First-principles data

When a (110)-oriented TaW2Mo surface [F-43m] (6.7 Å thin film) is calculated with HLE17, the work function Φ is 5.2 eV. We ran BEEF-vdW on a (110)-oriented Fe4NiAl5 surface [P4/mmm] (8.1 Å thin film) (remark: doubtful: it includes the strain energy of another functional's geometry) and found that its surface energy γ is 2.0 J/m^2. When a neutral vacancy on the N sublattice (site 2 of 5) in Ga7AlN5P3 [Pm] (32-site supercell) is calculated with r²SCAN+D3(BJ), the theoretical E_LUMO − E_HOMO is 0.000 eV. When a (110)-oriented Pd3In2Sb surface [Cmcm] (12.2 Å thin film) is calculated with optB86b-vdW (remark: doubtful: it includes the strain energy of another functional's geometry), the surface energy γ is 1.1 J/m^2. We ran HSE06 on a (110)-oriented Sc2InAlN4 surface [P4mm] (4.5 Å thin film) and found that its mean NN distance is 2.058 angstrom, its extent of the slab's atomic coordinates along the surface normal is 2.452 angstrom and its shortest nearest-neighbor distance is 1.933 angstrom. As measured, RuSn2 (I4/mcm) has a volume of 19.37 Å³/atom (diffraction). We ran r2SCAN on RuSn2 [I4/mcm] and found that its average volume per atom is 20 Å³ per atom. We ran PBEsol+SOC on CoNi3 [R-3m] and found that its theoretical E_g is 0.0 eV. When Ti2RhS4 [C2/m] is calculated with PET-MAD-S 1.6 (machine-learned potential) (remark: without LO-TO splitting), the top zone-centre optical mode is 357 cm⁻¹. We ran HISS on a (010)-oriented Co2P2O7 surface [P21/c] (9.7 Å thin film) (remark: not the ground state) and found that its net magnetic moment μ is 0.5 Bohr magnetons per atom. When a (11-20)-oriented HfTe surface [P-6m2] (7.4 Å thin film) is calculated with r2SCAN, the conduction band minimum below the vacuum level is 3.6 eV. When the (100) surface of Ni3Al [Pmmn] (4.0 Å film) is calculated with WC (remark: doubtful: it includes the strain energy of another functional's geometry), the surface energy γ is 2.1 J/m^2. Experimentally, CrB2 (P6/mmm) has a volume of 7.82 Å³/atom (diffraction). When AlB2-type CrB2 is calculated with PET-OMat-S (machine-learned potential), the average volume per atom is 8 Å³ per atom. We ran PBEsol on BaRh2In [R-3m] and found that its electronic density of states near the Fermi level (within about 0.2 eV) is 0.762 states/eV per atom and its average Fermi velocity is 3.547 10⁵ m/s. When a thin (010)-oriented layer of Sc2NiAs (~9 Å thick, indexed on the ordered crystal's axes, outermost Ni replaced by Pd) is calculated with HSE06, the work function Φ is 4.0 eV. We ran SevenNet-l3i5 (machine-learned potential) on NbW5Ga2 [P-4m2] and found that its formation enthalpy is 0.0 eV/atom. When the (111) surface of YbPt3 [Pm-3m] (9.3 Å film) is calculated with r²SCAN+rVV10, the work function Φ is 4.3 eV. When a neutral vacancy on the Cd sublattice (site 3 of 4) in Cd4ZnSe2Te3 [Imm2] (30-site supercell, all Δμ = 0 relative to the elemental phases) is calculated with PET-OMat-S (machine-learned potential), the E_form is 2.3 eV. When a (11-20)-oriented AgCrTe2 surface [R-3m] (5.9 Å thin film) is calculated with r2SCAN, the net magnetic moment μ is 0.8 Bohr magnetons per atom. When La2ZrScBiSb [Imm2] is calculated with r²SCAN+D3(BJ), the electronic density of states near the Fermi level (within about 0.4 eV) is 1.262 states/eV per atom. When the (001) surface of CsO3 [P21/c] (3.9 Å film) is calculated with HSE06 (remark: doubtful: this k-mesh is coarse for a metal), the E_vac − E_VBM is 4.3 eV. As measured, TiO2 (P42/mnm) has a band gap of 3.1 eV (rutile). We ran PBE0 on rutile TiO2 [P42/mnm] and found that its theoretical E_g is 4.2 eV. When a Bi-on-Pb substitution (site 1 of 3) in Pb5SnTe6 [P-3m1] (sublattice concentration 1/15) is calculated with r2SCAN, the a-axis lattice constant is 4.597 angstrom, the cell parameter along the c axis is 22.58 angstrom, the average of the 6 shortest interatomic distances from the doping site is 3.201 angstrom and the relative change in volume per atom is -0.164 %. We ran PBEsol on a Bi-on-Li substitution in ferroelectric LiNbO3 [R3c] (sublattice concentration 1/8) (remark: doubtful: the moment doesn't fit the electron count, so bands are partly filled on this k-mesh) and found that its net spin magnetisation per cell is 0.666 μ_B and its maximum site-projected spin moment is 0.061 μ_B. We ran HISS on Fr4RbBr5 [Immm] and found that its average electron effective mass is 0.35 m₀. When a neutral vacancy on the In sublattice (site 2 of 4) in EuAg4In8 [C2/m] (26-site supercell) is calculated with HSEsol, the electronic density of states near the Fermi level (within about 0.4 eV) is 0.294 states/eV per atom, the spin polarisation near the Fermi level is 0.49 %, the net spin magnetisation per cell is 14.19 μ_B and the maximum site-projected spin moment is 7.011 μ_B. When a N-on-C substitution in Ti3PtC2 [P63/mmc] (sublattice concentration 1/16) is calculated with PBEsol, the substitution energy E_sub is -2.2 eV. We ran r2SCAN on MnRuNiAl [F-43m] and found that its electronic density of states near the Fermi level (within about 0.4 eV) is 0.521 states/eV per atom, its spin polarisation near the Fermi level is 74.90 % and its maximum site-projected spin moment is 3.485 μ_B. When a Ga-on-Mn substitution in K6MnTe4 [P63mc] (sublattice concentration 1/4) is calculated with r²SCAN+rVV10 (remark: doubtful: the moment doesn't fit the electron count, so bands are partly filled on this k-mesh), the net spin magnetisation per cell is 15.5 μ_B and the maximum site-projected spin moment is 4.508 μ_B. When Ba4O3 [P-43m] is calculated with r2SCAN, the average volume per atom is 32 Å³ per atom. When a (110)-oriented HfZrTi2N4 surface [P4mm] (4.4 Å thin film) is calculated with HSE06, the work function Φ is 2.7 eV. We ran HSE06 on La7YO12 [Pm] and found that its average bond length from Y to its 7 closest atoms is 2.465 angstrom and its average bond length from La to its 7 closest atoms is 2.548 angstrom. We ran HSE06 on a (100)-oriented Fe2NiAs surface [I4/mmm] (7.0 Å thin film) (remark: doubtful: it includes the strain energy of another functional's geometry) and found that its surface energy γ is 1.5 J/m^2.